First-principles data

1. palladium ditelluride (C2/m): PBE atomic volume 25.3 Å^3/atom; vs experimental value: PdTe2 (P-3m1): volume = 23.90 Å³/atom (113 K, diffraction)
2. eta-Hf₃N₂(112̄0) surface (R3̄m), 9.6 Å film: SevenNet-l3i5 (machine-learned potential) surface energy σ 1.61 J m-2
3. CaMgZn₂Sn₂Se₈ (C2): rSCAN (remark: doubtful: it includes the strain energy of another functional's geometry) ΔE_mix vs. Aem2 MgZnSnSe₄ and Aem2 CaZnSnSe₄ 19.09 meV per atom
4. zinc(II) oxide(101̄0) surface, 5.7 Å film: PBE electron affinity (EA) 4.52 eV; vs experimental value: electron affinity = 4.6 eV (single crystal, (10-10) face, sputtered and annealed, extrapolated to time zero after annealing, ARUPS)
5. TiMoCoAu (P4mm): SevenNet-l3i5 (machine-learned potential) minimum optical phonon frequency ω_min at the Γ point (imaginary modes negative) 95.31 cm⁻¹
6. Ta₂As₃P(010) surface (Cm), 6.7 Å film: r2SCAN WF 4.64 eV
7. ZrTiPt₂Si₄ (Pm), point defect Au(Pt) (site 1 of 2), 25% Au: PBE electronic density of states near the Fermi level (within about 0.4 eV) 0.419 states/eV per atom
8. zinc-blende HfC (F-43m): HSE06@PBE theoretical Eg^dir 1.009 eV
9. aluminum nitride, freestanding sheet: optB88-vdW electron affinity (EA) 2.40 eV
10. PdAu₃(100) surface (I4/mmm), 8.1 Å film: PET-OMAD-S (machine-learned potential) surface energy σ 1.42 J m-2
11. calcium iodide(001) surface (Pnnm), 11.4 Å film: PBEsol+D3(BJ) theoretical Eg^dir 3.468 eV
12. Mg₅Al₃ (Amm2), point defect Zn(Al) (site 2 of 3), 1 in 24: PBE+D3(BJ) (remark: doubtful: it includes the strain energy of another functional's geometry) ΔE_sub -0.13 eV
13. Ga₂BAs₃(100) surface (Imm2), 7.6 Å film: HSE06 E_vac − E_VBM 5.35 eV
14. Bi₄Sb₂Te₉ (C2/m), freestanding sheet, 1 layer: HSE06 electron affinity (EA) 4.32 eV
15. Hf₄ZrN₅ (Cm), point defect V(Hf)⁰ (site 1 of 4), 30-atom cell, from the pure elements: SevenNet-0 (machine-learned potential) E_f 2.23 eV
16. PtPdCo2Si3Ge (Pm): PBE E_form -0.52 eV/atom